Calculated properties

With r²SCAN, we obtain for Ag3SiS4 [I-42m] an electron-phonon resistivity at 300 K of 218 μΩ·cm. Calculations on MgB [R-3m] with r²SCAN yield an electron-phonon resistivity at 300 K of 6 μΩ·cm. Calculations on Sc₃S₄ [Cmmm] with r²SCAN yield an electron-phonon resistivity at 300 K of 23 μΩ·cm. In experiments on VC (Fm-3m), the resistivity is 59 μΩ cm (NaCl type). With r²SCAN, we obtain for cubic vanadium carbide an electron-phonon resistivity at 300 K of 35 μΩ·cm. With GGA-PBEsol, we obtain for Ti₃GeC [Cmcm] an electron-phonon resistivity at 300 K of 26 μΩ·cm. Calculations on Sc₂BiO [P4/nmm] with GGA-PBEsol yield an electron-phonon resistivity at 300 K of 40 μΩ·cm. With r²SCAN, we obtain for Ti₃TaC₄ [Pm-3m] an electron-phonon resistivity at 300 K of 14 μΩ·cm. With GGA-PBEsol, we obtain for Y₃Zr₂N₄ [C2/m] an electron-phonon resistivity at 300 K of 45 μΩ·cm. Calculations on LaPd2In2 [P21/m] with r²SCAN yield an electron-phonon resistivity at 300 K of 49 μΩ·cm. With GGA-PBEsol, we obtain for In₃GeO₆ [R-3] an electron-phonon resistivity at 300 K of 19 μΩ·cm. Experimentally, TiN (Fm-3m) has a resistivity of 25 μΩ cm (bulk). Calculations on rock-salt titanium nitride with r²SCAN yield an electron-phonon resistivity at 300 K of 16 μΩ·cm. Experiment gives Sn4As3 (R-3m) a resistivity of 34 μΩ cm (single crystal, in the basal plane, 300 K, four-probe). With r²SCAN, we obtain for Sn4As3 [R-3m] an electron-phonon resistivity at 300 K of 23 μΩ·cm. Calculations on ordered W₀.₅Mo₀.₅ [Cmmm] with r²SCAN yield an electron-phonon resistivity at 300 K of 5 μΩ·cm. With r²SCAN, we obtain for V2MoRu [Fm-3m] an electron-phonon resistivity at 300 K of 15 μΩ·cm. Calculations on NiRh₂Zn₃ [P-3m1] with r²SCAN yield an electron-phonon resistivity at 300 K of 5 μΩ·cm. With r²SCAN, we obtain for Ti₂Cu [I4/mmm] an electron-phonon resistivity at 300 K of 27 μΩ·cm.